DFT results

| compound | symmetry | case | lab value | method | remark | result |
|---|---|---|---|---|---|---|
| pseudobrookite-type Ti2MgO5 | - | (001) in-plane biaxial strain of +3%, no out-of-plane cell relaxation | - | rigid-ion Morse (force field) | - | energy relative to the unstrained cell 24.73 meV/atom; mean in-plane stress, positive in tension 10.39 GPa |
| FeSi-type RuSi | P213 | - | band gap 0.31 eV (activated resistivity) | HSE06@PBE | - | calculated smallest direct gap 0.487 eV |
| ordered Zr0.125Ti0.875Si | Amm2 | (100)-plane biaxial strain: -1.6% | - | PET-OMAD-S (machine-learned potential) | - | volume 14.5 Å³/atom |
| Na3ScF6 | Fm-3m | - | Na3ScF6 (P21/c): volume 13.20 Å³/atom (diffraction) | SevenNet-0 (machine-learned potential) | - | volume 15.0 Å³/atom |
| AlScBN3 | P3m1 | - | - | DFT-HSE06 | - | calculated band gap 3.44 eV |
| beta-SiC | - | +1.2% strain applied along the [001] axis | - | Tersoff (force field) | - | energy relative to the unstrained cell 1.672 meV/atom; uniaxial stress, positive in tension 4.557 GPa |
| Ba2Na2H3F3 | P-4m2 | external pressure of 3 GPa | - | PBEsol+D3(BJ) | - | hole mass (harmonic mean over directions) 1.592 m_e |
| intermetallic Fe2Au3 | I4/mmm | - | - | MACE-MPA-0 (machine-learned potential) | - | shear modulus (Hill average) 41.15 GPa; Young's modulus (Hill average) 112.6 GPa; elastic constant C11 201.8 GPa; elastic constant C12 106.3 GPa; elastic constant C13 122.0 GPa; elastic constant C33 171.9 GPa |
| ordered Ga0.75Al0.25As | Amm2 | - | - | GFN1-xTB (tight binding) | - | volume 23.4 Å³/atom |
| ordered In0.5Al0.5N | I-42d | - | In0.5Al0.5N (alloy, wurtzite, P63mc): optical gap 2.56 eV (film, sputtered on sapphire, degenerate n-type 10^20-10^21 cm-3, Burstein-Moss shifted) | DFT-PBEsol | - | calculated smallest direct gap 1.264 eV |
| A15 AuTa3 | - | (110)-plane biaxial strain: -1.5% | - | DFT-PBEsol | - | density of states within about 0.2 eV of the Fermi level 1.337 states/eV per atom; energy relative to the unstrained cell 7.351 meV/atom; mean in-plane stress, positive in tension -4.808 GPa |
| TiV2Co20Si6 (titanium vanadium cobalt silicide) | Fm-3m | - | - | DFT-PBE | - | magnetic moment 0.42 μB/atom |
| trigonal Te | P3121 | - | volume 33.77 Å³/atom (diffraction) | PBE+D3(BJ) | - | volume 31.8 Å³/atom |
| YPb2TaO6 (yttrium lead tantalum oxide) | Amm2 | +3% strain applied along the [010] axis | - | DFT-PBE | - | lowest optical phonon at the zone centre (negative if imaginary) 40.66 cm⁻¹ |
| ordered AgScTe0.5Se1.5 | Fmm2 | - | - | DFT-PBE | - | calculated smallest direct gap 1.349 eV |
| intermetallic MnPdNi2 | I4/mmm | - | - | SevenNet-0 (machine-learned potential) | - | formation energy -0.08 eV/atom |
| Li3NbS4 (lithium niobium sulfide) | P-43m | - | - | PET-OMat-S (machine-learned potential) | - | formation energy -1.15 eV/atom |
| ordered GaTe0.25Se0.25S0.5 | - | freestanding sheet, in-plane εxx = εyy = +1% | - | DFT (LDA) | doubtful | ionization potential 5.69 eV |
| ordered Hf0.5Ti0.5O2 | P-4m2 | - | - | vdW-DF | doubtful | hole mass (harmonic mean over directions) 1.156 m_e |
| rock-salt PbTe | Fm-3m | - | Poisson's ratio 0.26, longitudinal speed of sound 2807 m/s, or 2.807 km/s, transverse speed of sound 1600 m/s (NaCl type), Debye temperature 125 K (cubic, single crystal) | DFT (LDA) | - | Poisson's ratio (Hill average) 0.236; longitudinal speed of sound in a polycrystal 3.233 km/s; transverse speed of sound in a polycrystal 1.901 km/s; elastic Debye temperature 197.4 K |
| SrZrO3 (strontium zirconium oxide) | P4mm | - | - | DFT-HSE06 | - | calculated smallest direct gap 5.327 eV |
| InSc5N6 | R32 | - | - | DFT-r2SCAN | - | calculated band gap 1.57 eV |
| Mg2HgSeTe2 | P3m1 | - | - | HSE06@PBE | - | calculated smallest direct gap 1.181 eV |
| Sr3Hf2SnO9 | P-3m1 | - | - | PET-OMAD-S (machine-learned potential) | - | volume 13.6 Å³/atom |